First-principles data

DFT-PBE gives AlN (F-43m) an a of 4.407 Å, a crystallographic density Dx of 3.182 g/cm3, a mean distance to the closest neighbouring atom of 1.908 Å and a shortest interatomic contact of 1.908 Å. Experiment gives AlN (F-43m) a = 4.38 Å (zincblende). Experiment gives AlN (wurtzite, P63mc) a density of 3.25 g/cm³ (300 K).

rev-vdW-DF2 predicts that ZrC (#160) has an a of 3.296 Å and a length of lattice vector c of 17.02 Å.

DFT-r2SCAN gives Sn_Al (site 1 of 4) in Ti2NbAl9 (#12) (1 out of 18) an a of 13.89 Å, a b-axis lattice constant of 5.435 Å, a length of lattice vector c of 5.102 Å, a mean distance between the dopant and its 12 nearest neighbours of 2.879 Å and a lattice volume change on a per-atom basis of 1.896 %.

DFT-r2SCAN gives N_O (4-fold site) in Sr2NiMoO6 (#87) (N doping level: 16.7%) an a of 5.459 Å, a length of lattice vector c of 7.961 Å, a mean distance between the dopant and its 2 nearest neighbours of 1.837 Å and a lattice volume change on a per-atom basis of -2.405 %.

DFT-PBEsol predicts that Li3BS3 (Pnma) has an a of 8.073 Å, a b-axis lattice constant of 9.956 Å and a length of lattice vector c of 6.112 Å. Measurements on it find a = 8.15, b = 10.07, c = 6.159 Å (293 K, diffraction, on the paper's own axes).

DFT-PBEsol predicts that N substituting for P (next to 2 Al and 2 Ga) in InGa2AlP4 (P-4m2) (1 in 16) has an a of 3.885 Å, a length of lattice vector c of 10.95 Å, a mean distance between the dopant and its 4 nearest neighbours of 2.030 Å and a lattice volume change on a per-atom basis of -3.672 %.

DFT (LDA) gives Al_Ge (site 1 of 2) in CuGaGe2O6 (#146) (1 out of 8) an a of 4.946 Å, a length of lattice vector c of 13.10 Å, a mean distance between the dopant and its 6 nearest neighbours of 1.921 Å and a lattice volume change on a per-atom basis of -1.210 %.

DFT (LDA) gives KCoO2 (#67) an a of 5.214 Å, a b-axis lattice constant of 5.217 Å and a length of lattice vector c of 7.727 Å.

DFT-PBEsol gives Ga substituting for Au in AgAu2 (Immm) (25% Ga) an a of 2.810 Å, a b-axis lattice constant of 4.175 Å and a mean distance between the dopant and its 12 nearest neighbours of 2.867 Å.

DFT-PBEsol predicts that TiSi3O8 (#5) has an a of 7.464 Å, a b-axis lattice constant of 7.496 Å, a length of lattice vector c of 7.427 Å, a crystallographic density Dx of 2.079 g/cm3, a mean distance to the closest neighbouring atom of 1.634 Å and an avg. distance from Ti to its 4 NNs of 1.798 Å.

rVV10 gives I_Te (site 3 of 4) in WV3S4Te4 (#156) (I doping level: 25%) an a of 3.401 Å, a length of lattice vector c of 26.38 Å, a mean distance between the dopant and its 3 nearest neighbours of 2.704 Å and a lattice volume change on a per-atom basis of 0.683 %.

PBE+D3(BJ) predicts that Zn_Ga (site 4 of 4) in Ga2TeSe (#156) (1 out of 16) has an a of 3.945 Å, a length of lattice vector c of 15.92 Å, a mean distance between the dopant and its 4 nearest neighbours of 2.560 Å and a lattice volume change on a per-atom basis of -1.348 %.

DFT-r2SCAN gives B_Si (next to 2 Ge and 2 Si) in Si2CGe (#25) (1 out of 16) an a of 3.383 Å, a b-axis lattice constant of 3.517 Å, a length of lattice vector c of 5.052 Å, a mean distance between the dopant and its 4 nearest neighbours of 2.038 Å and a lattice volume change on a per-atom basis of -3.192 %.

DFT-PBEsol predicts that Fe_Si (6-fold site) in gamma-Si3N4 (#227) (Fe doping level: 4.17%) has an a of 7.774 Å, a mean distance between the dopant and its 6 nearest neighbours of 1.936 Å and a lattice volume change on a per-atom basis of 0.326 %.

DFT-r2SCAN gives ScAlSi2O7 (C2) an a of 6.313 Å, a b-axis lattice constant of 8.125 Å, a length of lattice vector c of 4.583 Å, a crystallographic density Dx of 3.469 g/cm3, a mean distance to the closest neighbouring atom of 1.690 Å and an avg. distance from Al to its 6 NNs of 1.925 Å.

DFT-PBEsol gives zinc-blende CdTe (F-43m) an a of 6.502 Å, a crystallographic density Dx of 5.800 g/cm3, a mean distance to the closest neighbouring atom of 2.815 Å and a shortest interatomic contact of 2.815 Å. As measured, CdTe (F-43m) has a = 6.477 Å (cubic) and a density of 5.86 g/cm³ (cubic).